| crystal | symmetry | system | measured | method | result |
|---|---|---|---|---|---|
| Al2CO | R-3m | under 3 GPa | - | PET-OMAD-S+D3(BJ) (machine-learned potential) | cell volume per atom 9.6 A^3/atom |
| TaAg | P4/mmm | - | - | HSE06 | computed band gap E_g 0.00 eV |
| Cs2O | Fm-3m | - | Cs2O (R-3m): band gap 2.0 eV (n-type) | PBE0-1/3 | computed band gap E_g 4.13 eV |
| CaAg2Ge2 | I4/mmm | +2% uniaxial strain along [110] | - | PET-MAD-S 1.6 (machine-learned potential) | lowest zone-center optical phonon frequency (negative if imaginary) 54.50 1/cm |
| Ga4Al4P3As5 | Cm | - | - | r2SCAN+D3(BJ)-ATM | enthalpy of formation -0.56 eV/atom |
| Si3C | P3m1 | under 10 GPa | - | r²SCAN | volume strain ε_V -7.232 % |
| MoSbAs | C2/m | - | - | PBEsol+DMFT | computed band gap E_g 0.00 eV |
| Ta5V | P4/mmm | -1.5% uniaxial deformation along [110] | - | HSE06 | computed band gap E_g 0.00 eV |
| AlN | F-43m | - | AlN (P63mc): volume 10.43 Å³/atom (diffraction) | LDA | cell volume per atom 10.3 A^3/atom |
| Bi2AlO4F | C2/m | - | - | r²SCAN | cell volume per atom 14.6 A^3/atom |
| KNaTeBr4Cl2 | C2 | - | - | PBEsol | cell volume per atom 34.3 A^3/atom |
| GaSbO4 | F-43m | - | - | PBEsol | enthalpy of formation -1.28 eV/atom |